| Crystal | Space group | System | Method | Remark | Result | experiment |
|---|---|---|---|---|---|---|
| calcite-type iron(II) carbonate | - | - | GGA-PBEsol | - | lattice constant a 4.679 Å; cell length c 14.87 Å; D_calc 4.093 g/cm³; average nearest-neighbour interatomic distance 1.459 Å; average distance from Fe to its 6 nearest neighbors 2.110 Å | a = 4.691, c = 15.369 Å (rhombohedral siderite I (calcite type), powder, 300 K, hexagonal setting, synchrotron X-ray diffraction), density 3.944 g/cm³ |
| AlGa2N3 | P3m1, trigonal | neutral N_i defect, 36-atom simulation cell | HSE06@PBE | doubtful | calculated maximum bandgap in the neighbourhood of the Fermi energy 1.964 eV | AlGa2N3 (alloy, P63mc): band gap 4.09 eV (film, photoluminescence peak) |
| CdSb-type zinc monoantimonide | - | (0 1 0)-oriented surface, 11.7 Å slab | HSE06@PBE | - | electron affinity χ 3.90 eV | - |
| ordered PbTe0.25S0.25Se0.5 | I4/mmm, tetragonal | (1 0 0)-oriented surface, 15.4 Å slab | GGA-PBEsol | - | specific surface energy 0.24 J m⁻² | - |
| Al2AsP | P-4m2 | - | GGA-PBE | doubtful | relative permittivity εr (electronic contribution, averaged over directions) 8.831; n_avg (long-wavelength limit, mean over directions) 2.972 | - |
| Fe3Mn | Cmmm, orthorhombic | (0 1 0)-oriented surface, 5.9 Å slab | PW91 | doubtful | magnetic moment 2.03 μB per atom | - |
| rocksalt hafnium(III) nitride | Fm-3m, cubic | (0 0 1)-oriented surface, 4.5 Å slab | LDA | doubtful: it includes the strain energy of another functional's geometry | specific surface energy 1.98 J m⁻² | - |
| ordered Ta0.5Nb0.5C | P-6m2, hexagonal | (11-20)-oriented surface, 7.6 Å slab | GGA-PBEsol | - | average nearest-neighbour interatomic distance 2.130 Å; film thickness (nucleus to nucleus) 5.937 Å; shortest interatomic contact 2.025 Å | - |
| FeCoNa2F6 | C2/m, monoclinic | (1 1 0)-oriented surface, 8.9 Å slab | r²SCAN | - | max. atomic spin moment ms 3.452 Bohr magnetons | - |
| zinc-blende AlAs | F-43m | neutral Al vacancy, 54-atom cell | B3LYP | - | calculated maximum bandgap in the neighbourhood of the Fermi energy 1.305 eV; calculated ε(lowest unoccupied) − ε(highest occupied) 1.176 eV; total spin magnetic moment of the cell 3 Bohr magnetons; max. atomic spin moment ms 0.296 Bohr magnetons | undoped AlAs (zinc blende, F-43m): band gap 2.1 eV (photoresponse of surface barrier contact) |
| titanium disulphide | P-3m1, trigonal | ultrathin sheet, 5-layer | PBE+D3(BJ) | - | cleavage energy 0.57 J m⁻² | - |
| CdAl2SnSb4 | Cm | - | GGA-PBEsol | - | frequency of the lowest Γ-point optical mode (negative values denote imaginary frequencies) 24.87 cm-1 | - |
| ordered ZnSe0.8Te0.2 | I-4m2, tetragonal | - | LDA | doubtful: it includes the strain energy of another functional's geometry | formation energy per atom -0.48 eV/atom | - |
| TiSiN2S | Cm | - | GGA-PBE | - | relative permittivity εr (electronic contribution, averaged over directions) 7.419 | - |
| t-zirconium(IV) oxide | - | (1 0 0)-oriented surface, 10.8 Å slab | HSE06@PBE | - | calculated VBM–CBM gap 5.41 eV | bulk ZrO2 (tetragonal, P42/nmc): band gap 5.8 eV |
| ordered As2S1.5Se1.5 | Cm, monoclinic | ultrathin sheet, 3-layer | PBE0@PBE | - | calculated VBM–CBM gap 1.82 eV | bulk As2S1.5Se1.5 (amorphous): optical gap 2.0 eV |